formula; symmetry; system; experiment; functional; remark; result
STe2; #69; -; -; RPA@r2SCAN; -; E_form 0.25 eV per atom
lutetium cobalt silicide (LuCoSi); #129; -; -; SOGGA; -; E_form -0.84 eV per atom
intermetallic La10MgCd; #139; -; -; MACE-MPA-0 (machine-learned potential); -; "elastic constant C44 27.17 GPa; polycrystalline Poisson's ratio ν (Hill average) 0.227; polycrystalline longitudinal sound velocity 2.935 km/s; speed of sound (shear waves, polycrystal) 1.744 km/s; Debye temperature derived from elastic moduli 176.4 K"
SrBa2H3O3Br3; #146; +2% uniaxial deformation along [11-20], cell otherwise fixed; -; PBEsol; -; static dielectric constant 10.5
Hf6TeSe3; #38; -; -; rVV10; -; bulk modulus K 56 GPa
hafnium nickel arsenide (HfNiAs); #194; -; -; PET-OMat-S (machine-learned potential); -; "elastic constant C44 81.12 GPa; polycrystalline Poisson's ratio ν (Hill average) 0.306; polycrystalline longitudinal sound velocity 4.834 km/s; speed of sound (shear waves, polycrystal) 2.554 km/s; Debye temperature derived from elastic moduli 338.4 K"
yttrium platinum phosphide (YPt3P); #99; -; -; mBEEF; -; near-Fermi-level density of states (DOS, window half-width ≈ 0.2 eV) 0.411 states/eV per atom
molybdenum tungsten nitride (MoW2N6); #21; under 1 GPa pressure; -; r2SCAN; doubtful; "average high-frequency dielectric constant 10.14; orientationally averaged refractive index in the long-wavelength limit 3.185"
Sn4SSe2Te; #160; -; -; PET-MAD-S 1.6 (machine-learned potential); -; "elastic constant C44 22.51 GPa; polycrystalline Poisson's ratio ν (Hill average) 0.270; polycrystalline longitudinal sound velocity 2.927 km/s; speed of sound (shear waves, polycrystal) 1.644 km/s; Debye temperature derived from elastic moduli 178.4 K"
Mg3Cd2S3Se2; #44; -; -; PET-OMAD-S (machine-learned potential); without LO-TO splitting; highest optical phonon frequency at Γ 365 cm⁻¹
HfZrPd2Cu2Al2; P-4m2; -; -; r2SCAN; -; near-Fermi-level density of states (DOS, window half-width ≈ 0.2 eV) 0.386 states/eV per atom
gallium carbide (Ga3C); #166; -; -; RPA@r2SCAN; doubtful: it includes the strain energy of another functional's geometry; E_form 0.44 eV per atom
HfTa3Cr8; P-4m2; -; -; PET-OMat-S (machine-learned potential); without LO-TO splitting; highest optical phonon frequency at Γ 398 cm⁻¹
Ga2InTe2Se; #8; -; -; rVV10; -; calculated minimum direct band gap 0.531 eV
hafnium niobium nitride (HfNb2N); #129; +3% biaxial strain parallel to (001), zero out-of-plane strain; -; HSE06; without LO-TO splitting; highest optical phonon frequency at Γ 523 cm⁻¹
intermetallic WRu2Ag; #63; in the WRu2Ir lattice; -; r2SCAN; -; "dimensionless electron–phonon coupling λel-ph 0.590; mean free path le of conduction electrons at 300 K 2.671 nm"
AlGaMgSeS2Te; #1; -; -; r2SCAN; -; maximum distance from S to its first-shell neighbors 2.487 Å
intermetallic Pt3Pd; #139; +3% (001) biaxial strain; -; EAM (force field); -; wavenumber of the lowest-lying optical phonon at the Brillouin zone centre (negative if imaginary) 97.66 cm⁻¹
SnPtSeS2; #12; -1.5% (010) biaxial strain; -; rVV10; -; "elastic strain energy 1.827 meV/atom; average in-plane stress (tensile positive) -0.805 GPa"
orthorhombic silver aluminum oxide; -; under +2.4% shear between [001] and [010]; unstrained AgAlO2 (3-layer polytype, R-3m): highest zone-centre phonon = 711 cm⁻¹ (powder, Raman); PBEsol; without LO-TO splitting; highest optical phonon frequency at Γ 846 cm⁻¹
GaAl2P2Sb; Imm2; -; -; PET-OMAD-S+D3(BJ) (machine-learned potential); -; E_form -0.29 eV per atom
BiBa4Te2I; #139; -; -; PBEsol; -; E_form -1.60 eV per atom
SnSrLi2TeSe3; #8; -; -; r2SCAN; -; volume 27.4 Å^3/atom
lead silicide (Pb3Si5); #8; -; -; MACE-MPA-0 (machine-learned potential); -; volume 27.5 Å^3/atom
intermetallic MgPd2Cu; #225; -; -; r2SCAN; without LO-TO splitting; highest optical phonon frequency at Γ 287 cm⁻¹
ZnAlAsO; Pca21; -; -; LDA; -; volume 15.8 Å^3/atom
intermetallic VWRhPd; #47; -; -; r2SCAN; -; E_form -0.15 eV per atom
barium cobalt gold nitride (Ba2CoAuN); #123; -; -; LDA; without LO-TO splitting; highest optical phonon frequency at Γ 867 cm⁻¹
GeSi3; Pmmn; +3% biaxial strain in the (001) plane, other dimensions held; -; MS2; -; calculated bandgap 0.78 eV
indium bismuth antimonide (In2BiSb); #99; -; -; r2SCAN; doubtful: it relaxed to a cell whose proportions differ from the given one's by over 8%; "near-Fermi-level density of states (DOS, window half-width ≈ 0.4 eV) 0.326 states/eV per atom; highest Gamma-point phonon wavenumber of the calculated cell 149.3 cm⁻¹; E_mix (ref. InBi and InSb, both P4/nmm) 0.544 meV/atom"
intermetallic Hf2WPd; #123; +1.5% [110] uniaxial strain; -; HSE06; without LO-TO splitting; highest optical phonon frequency at Γ 168 cm⁻¹
NiAlGe; F-43m; -; -; LDA; -; volume 14.2 Å^3/atom